With PET-OMat-S (machine-learned potential), we obtain for CdY2Se4 (space group Fd-3m, cubic) a volume per atom of 29.4 Å³/atom.

With DFT-PBE, we obtain for SnHf4GeSi2O16 (space group P-4m2, tetragonal) (+1.6% strain along [001], no Poisson relaxation) a computed VBM–CBM gap of 3.59 eV.

Experiment gives Ag3AsS3 (R3c) an electronic permittivity of 7.45 (proustite, in the basal plane, 295 K) and a refractive index of 2.7. With DFT-PBEsol, we obtain for proustite (silver thioarsenite) an average high-frequency dielectric constant of 9.714 and an orientationally averaged refractive index in the long-wavelength limit of 3.117.

Calculations on Cd5STe4 (space group R3m) (+0.8% uniaxial strain along [11-20]) with Stillinger-Weber (force field) yield a strain energy E_s of 0.380 meV/atom and a stress along the uniaxial loading direction (positive for tension) of 0.477 GPa.

Experiment gives SrZrO3 (Pnma) a formation enthalpy of -1778.2 kJ/mol, or -3.686 eV/atom (298 K). With DFT (LDA), we obtain for tetragonal SZO (space group I4/mcm, tetragonal) an E_f of -3.88 eV per atom.

With rigid-ion Morse (force field), we obtain for TiZrBa2O6 (space group Fm-3m, cubic) (initialized in the R3m phase) a volume per atom of 13.7 Å³/atom.

With SevenNet-0 (machine-learned potential), we obtain for In2ScYN4 (space group Cm, monoclinic) a bulk modulus B of 157 GPa.

With HSE03, we obtain for AlIn3N4 (space group P3m1, trigonal) a computed VBM–CBM gap of 0.96 eV.

In the lab, CaS (Fm-3m) at ambient pressure shows a volume of 23.03 Å³/atom (diffraction). With r2SCAN+D4, we obtain for rock-salt calcium sulfide (space group Fm-3m, cubic) (at a pressure of 0.5 GPa) a volume per atom of 22.7 Å³/atom.

Measurements on Zr3N4 (phase not stated) find a density of 5.9 g/cm³. With DFT-PBE, we obtain for Zr3N4 (space group I-43d) a crystal density of 4.872 g/cm³, a mean NN distance of 2.080 Å, a unit cell dimension a of 7.660 Å and a mean Zr-site bond distance (CN = 4) of 2.080 Å.

With DFT-PBEsol, we obtain for SnPdAgAu (space group P3m1, trigonal) (with the lattice vectors of AuCuPdSn) a density of states N(E) averaged over approximately E_F ± 0.2 eV of 0.412 states/eV per atom.

With DFT-r2SCAN, we obtain for modified-fluorite ruthenium(IV) oxide (at a pressure of 6 GPa) a density of states N(E) averaged over approximately E_F ± 0.4 eV of 0.490 states/eV per atom.

Calculations on SiGe (space group R3m, rhombohedral) with DFT-PBE yield a wavenumber of the lowest-lying optical phonon at the Brillouin zone centre (negative if imaginary) of 56.40 1/cm.

Calculations on NiPtGeSi (space group Pmn21, orthorhombic) with DFT-r2SCAN (remark: doubtful: it includes the strain energy of another functional's geometry) yield an E_f of -0.47 eV per atom.

Calculations on PtMn3 (space group P63/mmc, hexagonal) (+3% axial strain in the [1-100] direction) with DFT (LDA) yield a unit cell dimension a of 5.219 Å, a lattice parameter c of 3.940 Å, a crystal density of 13.12 g/cm³, a mean NN distance of 2.381 Å, a minimum distance from Mn to its nearest neighbors of 2.325 Å and a longest Mn bond length in the first coordination shell of 2.887 Å.

Calculations on BiTiBaNaO6 (space group F-43m, cubic) (at a pressure of 12 GPa) with DFT-PBE yield a volume per atom of 12.7 Å³/atom.

Calculations on MoSbI (space group P-6m2) (at 1.5 GPa) with SCAN yield a density of states N(E) averaged over approximately E_F ± 0.2 eV of 0.986 states/eV per atom.

With DFT-HSE06, we obtain for TiSi2O6 (space group C222, orthorhombic) a computed VBM–CBM gap of 5.87 eV.

With HSE06@PBE, we obtain for Sn2PbBaO6 (space group I-42m, tetragonal) a computed VBM–CBM gap of 2.23 eV.

With revPBE, we obtain for ZrRuPtSi2 (space group I-4m2) a density of states N(E) averaged over approximately E_F ± 0.2 eV of 0.389 states/eV per atom.

Calculations on CdB2I8 (space group P-3m1, trigonal) with HSE06@PBE yield a computed E_g (direct) of 1.321 eV.

Calculations on CdSn2O3 (space group P4/nmm, tetragonal) (with the lattice vectors of Sn2ZnO3) with rev-vdW-DF2 yield a mean NN distance of 2.207 Å and a mean Cd-site bond distance (CN = 4) of 2.160 Å.

Calculations on Cu3Au-type SnPt3 with DFT-PBE yield an elastic stiffness constant C44 of 67.67 GPa, an unscreened plasma energy averaged over polarisation directions of 2.230 eV, an orientation-averaged ρλ product of 32.27 10⁻¹⁶ Ω m², a Poisson's ratio (Voigt–Reuss–Hill average) of 0.363, a speed of sound (longitudinal, polycrystalline) of 3.997 km/s and a transverse wave speed c_T in a polycrystalline solid of 1.851 km/s.

With DFT-PBEsol, we obtain for Ga3NO3 (space group P63/m, hexagonal) (+1% biaxial (0001) strain at constant perpendicular cell length) a mean NN distance of 1.865 Å, a minimum distance from Ga to its nearest neighbors of 1.840 Å and a longest Ga bond length in the first coordination shell of 1.905 Å.